1. CdSbO2Cl (space group P21/m, monoclinic): OFR2 volume 17.9 Å³/atom
2. CaBe2P2 (space group P-3m1, trigonal): DFT-r2SCAN volume 16.1 Å³/atom
3. WC-type niobium(III) nitride: DFT-r2SCAN volume 10.9 Å³/atom; vs observed: volume = 10.44 Å³/atom (diffraction)
4. TiTaAl4 (space group Amm2, orthorhombic): DFT-HSE06 volume 15.8 Å³/atom
5. NiSnF6 (space group R-3, rhombohedral), at 10 GPa: MACE-MPA-0 (machine-learned potential) volume 11.4 Å³/atom; vs observed: NiSnF6 (R-3) at ambient pressure: volume = 13.18 Å³/atom (diffraction)
6. CsAgC2 (space group P42/mmc): DFT-PBEsol volume 29.4 Å³/atom
7. MnFePdGa (space group F-43m, cubic): TM volume 12.8 Å³/atom
8. Sc3AlN4 (space group I4/mmm), at 10 GPa: DFT-HSE06 volume 10.3 Å³/atom
9. KNa2VO4 (space group I-42m), at 7.5 GPa: vdW-DF3-opt2 volume 13.2 Å³/atom
10. TiPtAuAg (space group I-4m2, tetragonal): EAM (force field) volume 16.5 Å³/atom
11. Ca2La4Hf2ON (space group I4/mmm, tetragonal): DFT-PBEsol volume 24.3 Å³/atom
12. Ga3AlPBi3 (space group Amm2, orthorhombic): DFT-PBEsol volume 28.7 Å³/atom